Simulation summary

With HSE06, we obtain for Li2MgHfSe4 (P2/m) a calculated bandgap energy of 1.51 eV.
With MACE-MPA-0 (machine-learned potential), we obtain for CaBiS₂Br (C2/m, no. 12) (+2% biaxial strain parallel to (010)) an E_strained − E_unstrained of 3.418 meV/atom and a mean in-plane normal stress in the tension-positive convention of 0.913 GPa.
Calculations on 2H-WSe₂ with HSE06+D3 yield an a of 3.266 Å, a unit-cell edge length c of 13.13 Å, a ρ of 9.359 g/cm^3, a mean nearest-neighbour distance of 2.514 Å, a d_min(W–first shell) of 2.514 Å and a longest W bond length in the first coordination shell of 2.514 Å. Experiment gives it a = 3.28 Å and a density of 9.2 g/cm³ (hexagonal, 298 K).
With LDA, we obtain for Ru4Al3Ge (Im-3m) a density of states within about 0.4 eV of the Fermi energy of 0.609 states/eV per atom, an isotropic shear modulus μ (Hill approximation) of 119.8 GPa, a VRH Young's modulus of 308.5 GPa, a frequency of the highest optical mode at Γ in the computed cell of 364.5 cm^-1, a ΔH_mix relative to RuAl (Pm3̄m) and RuGe (Pm3̄m) of -37.84 meV/atom and a Poisson's ratio (Hill) of 0.288.
With r2SCAN, we obtain for BaAg2Cl8 (I422) a cell volume per atom of 29.2 Å3/atom.
With PET-MAD-S 1.6 (machine-learned potential), we obtain for Mo3WO12 (Cm) (at 4 GPa) a cell volume per atom of 13.7 Å3/atom.
Calculations on Sc₃Zn₂Ge (scandium zinc germanide) (P3̄m1, no. 164) with MS1 yield a density of states within about 0.2 eV of the Fermi energy of 0.557 states/eV per atom.
Calculations on the Zr-Zn-Al-In compound Zr₆Zn₂AlIn₃ (I4mm, no. 107) with PBEsol yield a density of states within about 0.4 eV of the Fermi energy of 0.707 states/eV per atom, an isotropic shear modulus μ (Hill approximation) of 52.31 GPa, a VRH Young's modulus of 135.0 GPa, a C11 of 154.8 GPa, a C12 of 80.12 GPa and a C13 of 84.11 GPa.
Calculations on MgCd₄O₅ (magnesium cadmium oxide) (I4̄, no. 82) with PBEsol yield an enthalpy of formation of -1.33 eV/atom.
Calculations on the Ta-Nb-Cd-Ag compound Ta₅NbCd₃Ag (Amm2, no. 38) with PET-MAD-S 1.6 (machine-learned potential) yield an isotropic shear modulus μ (Hill approximation) of 53.16 GPa, a VRH Young's modulus of 140.5 GPa, a frequency of the highest optical mode at Γ in the computed cell of 216.4 cm^-1, a ΔH_mix relative to Ta₆Cd₃Ag (Amm2) and Nb₆Cd₃Ag (Amm2) of 1.735 meV/atom, a Poisson's ratio (Hill) of 0.321 and a longitudinal sound velocity vl (polycrystalline) of 3.959 km/s.
Calculations on LaAuGa6 (P4/mmm) (+2% biaxial strain in the (100) plane) with PET-OMat-S (machine-learned potential) (remark: without LO-TO splitting) yield a highest optical phonon frequency at Γ of 234 cm^-1.
Calculations on Rh₂ZnGe (rhodium zinc germanide) (P4/mmm, no. 123) with MACE-MPA-0 (machine-learned potential) yield an isotropic shear modulus μ (Hill approximation) of 55.06 GPa, a VRH Young's modulus of 149.6 GPa, a C11 of 245.9 GPa, a C12 of 151.9 GPa, a C13 of 139.7 GPa and a C33 of 229.5 GPa.
Calculations on HfSnTe₃S (P1̄, no. 2) with PET-OMat-S (machine-learned potential) (remark: doubtful: it includes the strain energy of another functional's geometry) yield a ΔH_mix relative to HfSnS₄ (C2/m) and HfSnTe₄ (C2/m) of -2.735 meV/atom.
With r2SCAN, we obtain for the Nb-Pd-Al compound NbPdAl (P6₃/mmc, no. 194) (lattice fixed to that of NbPdGa) a mean nearest-neighbour distance of 2.627 Å and an average nearest-neighbor distance at the 11-coordinate Al site of 2.787 Å.
Calculations on CuAu-ordered Ga2AsP (P-4m2) (1 + 1 superlattice) with r2SCAN yield a cell volume per atom of 21.5 Å3/atom.
With WC, we obtain for CuBiW₂O₈ (copper bismuth tungsten oxide) (P1, no. 1) (-1% biaxial strain parallel to (001)) a calculated bandgap energy of 1.22 eV. When unstrained CuBiW2O8 (P1) is measured, the band gap is 1.97 eV (powder, band-edge photoluminescence).
With r2SCAN, we obtain for HfTi4Mn (C2/m) (-2.4% biaxial strain in the (001) plane) a calculated bandgap energy of 0.00 eV.
Calculations on Ba₂SrSb₂ (barium strontium antimonide) (P3̄m1, no. 164) with vdW-DF-cx yield a mh* (harmonic average over directions) of 0.239 m₀, an isotropic shear modulus μ (Hill approximation) of 11.03 GPa, a VRH Young's modulus of 29.51 GPa, a C11 of 46.63 GPa and a C12 of 28.28 GPa.
Calculations on the Co-Ni-Cu compound CoNiCu (Imm2, no. 44) with PBEsol yield a cell volume per atom of 10.7 Å3/atom.
Calculations on In₂Al₃Sb₅ (indium aluminum antimonide) (R3m, no. 160) with r2SCAN yield a ρ of 4.823 g/cm^3, a mean nearest-neighbour distance of 2.702 Å, an a of 4.473 Å, a unit-cell edge length c of 54.80 Å and an average nearest-neighbor distance at the 4-coordinate Sb site of 2.741 Å.
With PBEsol, we obtain for Sr₂Sc₂O₅ (strontium scandium oxide) (P4/mmm, no. 123) (lattice fixed to that of Ba₂Sc₂O₅) (remark: without LO-TO splitting) a highest optical phonon frequency at Γ of 692 cm^-1.
Calculations on CdAlInO₄ (cadmium aluminum indium oxide) (Imma, no. 74) with PBEsol yield a cell volume per atom of 12.1 Å3/atom.
Calculations on the Mg-Pt-Pd compound MgPtPd₂ (P4/mmm, no. 123) (+2% biaxial strain parallel to (001)) with HSE12s yield a density of states within about 0.2 eV of the Fermi energy of 0.548 states/eV per atom, an average Fermi velocity of 5.756 10⁵ m/s, an E_strained − E_unstrained of 3.017 meV/atom and a mean in-plane normal stress in the tension-positive convention of 1.595 GPa.
Calculations on the Pt-Ni-Ga compound PtNi₂Ga (I4̄m2, no. 119) with r2SCAN+rVV10 yield a density of states within about 0.2 eV of the Fermi energy of 0.980 states/eV per atom, an average Fermi velocity of 2.615 10⁵ m/s, a spin polarisation near the Fermi level of -69.02 % and a largest local magnetic moment (spin contribution) of 0.562 μ_B.